LDA predicts that LiYOSe (R3m) has a static dielectric constant of 14.4.
r²SCAN+D3(BJ) predicts that ScBrI2 (P21/m) has a mean electron effective mass of 1.09 m_e.
GGA-PBEsol predicts that chalcopyrite AgAlSe2 (I-42d) (-1% uniaxial strain along [100]) has a volume of 24.0 Å³/atom. In the lab, unstrained AgAlSe2 (I-42d) shows a volume of 23.83 Å³/atom (diffraction).
GW (G0W0@HSE06) predicts that ordered ZrSi<sub>0.5</sub>Ge<sub>0.5</sub>O<sub>4</sub> (I-4m2, No. 119) (biaxially strained by +2% in the (110) plane, cell otherwise fixed) has a calculated smallest direct gap of 7.300 eV.
GGA-PBEsol predicts that Cs<sub>2</sub>RbIrCl<sub>6</sub> (cesium rubidium iridium chloride) (Fm-3m, No. 225) has a mean electronic relative permittivity of 3.124, a long-wavelength refractive index (mean over directions) of 1.768 and a birefringence (extraordinary less ordinary index) of 0.000.
HSE06 predicts that intermetallic NbV<sub>2</sub>Mo<sub>3</sub> (C2/m, No. 12) (remark: without LO-TO splitting) has a highest zone-center phonon frequency of 279 cm-1.
r²SCAN predicts that intermetallic NiCo<sub>4</sub>Pd (P2/m, No. 10) has a density of states within about 0.2 eV of the Fermi level of 0.803 states/eV per atom, a spin polarisation near the Fermi level of -65.08 % and a largest spin moment on one atom of 1.972 μB.
rVV10 gives 1T-niobium diselenide (P-3m1, No. 164) a volume of 22.7 Å³/atom. Experiment gives NbSe2 (P-6m2) a volume of 22.24 Å³/atom (diffraction).